LiBiPt2O4 (No. 129)
functional: r2SCAN
cell volume per atom: 13.0 Å³/atom

La2RuZn (Amm2)
functional: r2SCAN
cell volume per atom: 25.8 Å³/atom

Rb4BiNp3S8 (No. 166)
functional: r2SCAN+rVV10
cell volume per atom: 28.6 Å³/atom

ScAg2Zn (Fm-3m)
functional: r2SCAN
cell volume per atom: 17.4 Å³/atom

Ti3Pd4Sb4 (No. 6)
functional: r2SCAN
cell volume per atom: 19.4 Å³/atom

Cs2KAlSb2 (No. 72)
functional: r2SCAN+rVV10
cell volume per atom: 40.0 Å³/atom

LiMgAuS2 (No. 49)
functional: r2SCAN
cell volume per atom: 20.1 Å³/atom

ZrSeS (No. 31)
functional: r2SCAN+rVV10
cell volume per atom: 24.7 Å³/atom

CrNi6Zn3 (No. 11)
functional: r2SCAN
cell volume per atom: 11.4 Å³/atom

TiTaFe2Ir2Al2 (No. 115)
functional: r2SCAN
cell volume per atom: 13.8 Å³/atom

C15H10O2 (P-1)
functional: r2SCAN+rVV10
cell volume per atom: 9.5 Å³/atom
experiment: volume 9.78 Å³/atom (296 K, diffraction)

Na3TbTm2Te6 (No. 12)
functional: r2SCAN+rVV10
cell volume per atom: 30.6 Å³/atom

Sr2InAlSe5 (No. 36)
functional: r2SCAN+rVV10
cell volume per atom: 26.1 Å³/atom

Pb4O2SCl2 (C2/m)
functional: r2SCAN+rVV10
cell volume per atom: 24.0 Å³/atom

BaAlB4O8(OH)·H2O (No. 15)
functional: r2SCAN
cell volume per atom: 10.6 Å³/atom

MnZn2 (No. 189)
functional: r2SCAN
cell volume per atom: 14.1 Å³/atom

Sc5Al (P4/mmm)
functional: r2SCAN
cell volume per atom: 23.3 Å³/atom

Ba2CdThS5 (Cmc21)
functional: r2SCAN+rVV10
cell volume per atom: 27.2 Å³/atom

HfFeIrAl (No. 216)
functional: r2SCAN
cell volume per atom: 14.5 Å³/atom

LaAg6Zn6 (No. 71)
functional: r2SCAN
cell volume per atom: 17.2 Å³/atom

SrAcPt2 (Amm2)
functional: r2SCAN
cell volume per atom: 27.0 Å³/atom

Mg2FeTa2O8 (No. 15)
functional: r2SCAN+U
cell volume per atom: 11.3 Å³/atom

Na4UMo4O16 (No. 88)
functional: r2SCAN+U
cell volume per atom: 15.1 Å³/atom

PaPdP2 (No. 139)
functional: r2SCAN
cell volume per atom: 17.6 Å³/atom